Computed values

[GGA-PBE] Ba2HfS4 (I4/mmm), +1.5% biaxial strain in the (100) plane: V/N = 28.4 Å³ per atom
[SevenNet-0 (machine-learned potential)] GeSi3 (P3m1), +2% biaxial strain in the (10-10) plane: V/N = 21.8 Å³ per atom
[GFN1-xTB (tight binding)] Pb4SSeTe2 (C2/m), -1.5% uniaxial strain along [100]: V/N = 27.0 Å³ per atom
[PET-MAD-S 1.6 (machine-learned potential)] calcite-type InBO3 (R-3c), -0.5% biaxial strain in the (0001) plane: V/N = 10.4 Å³ per atom; vs expt.: unstrained InBO3 (R-3c): volume = 10.36 Å³/atom (296 K, diffraction)
[r2SCAN+rVV10] orthorhombic As, at 1 GPa (remark: doubtful: it relaxed to a cell whose proportions differ from the given one's by over 8%): V/N = 22.8 Å³ per atom; vs expt.: As (Cmce) at ambient pressure: volume = 22.13 Å³/atom (diffraction)
[GFN1-xTB (tight binding)] In2PAs (Pmm2), +1.5% (001) biaxial strain: V/N = 27.5 Å³ per atom
[GGA-PBE] Al2AsSb (P3m1), +1% uniaxial strain along [0001]: V/N = 26.9 Å³ per atom
[r2SCAN+rVV10] SnGe4S2Se3 (R3m): V/N = 22.8 Å³ per atom
[GGA-PBEsol] ZnTe: V/N = 27.9 Å³ per atom; vs expt.: volume = 28.08 Å³/atom (diffraction)
[PBE+D3] montroydite (HgO): V/N = 17.6 Å³ per atom; vs expt.: volume = 16.07 Å³/atom (diffraction)
[PBE+U] GdAu3Ge (P4/nmm): V/N = 21.1 Å³ per atom
[MACE-MPA-0 (machine-learned potential)] SrCaPbTiO6 (I-4): V/N = 13.3 Å³ per atom
[SevenNet-0+D3(BJ) (machine-learned potential)] Ga4TeSeS2 (R3m): V/N = 24.0 Å³ per atom
[PBE+D3(BJ)] NbMoSe3Te (P3m1), -0.8% (0001) biaxial strain: V/N = 21.2 Å³ per atom
[DFT-LDA] PbZrO3 (Amm2), -0.8% (010) biaxial strain: V/N = 13.9 Å³ per atom; vs expt.: unstrained PbZrO3 (Amm2): volume = 14.36 Å³/atom (diffraction)
[PET-OMAD-S (machine-learned potential)] Ba2SnTiO6 (Fm-3m), -2% (001) biaxial strain: V/N = 12.9 Å³ per atom
[GGA-PBEsol] RhCuAl (P3m1): V/N = 13.2 Å³ per atom
[PET-OMAD-S (machine-learned potential)] TaVSe5 (I4mm): V/N = 35.9 Å³ per atom
[PET-OMat-S (machine-learned potential)] wurtzite InSb (P6_3mc): V/N = 36.5 Å³ per atom; vs expt.: InSb (F-43m): volume = 33.85 Å³/atom (diffraction)
[GGA-PBEsol] BaSrZr2O6 (P4/mmm), +1.2% (001) biaxial strain: V/N = 14.6 Å³ per atom
[DFT-LDA] Cu2SeBr2 (Pmmm) (remark: doubtful: it relaxed to a cell whose proportions differ from the given one's by over 8%): V/N = 23.8 Å³ per atom
[EAM (force field)] CoCuAl (Imma), at 8 GPa: V/N = 12.9 Å³ per atom
[GGA-PBEsol] HfZn (Pm-3m): V/N = 17.2 Å³ per atom
[MACE-MPA-0 (machine-learned potential)] Al3N2As (P3m1): V/N = 14.0 Å³ per atom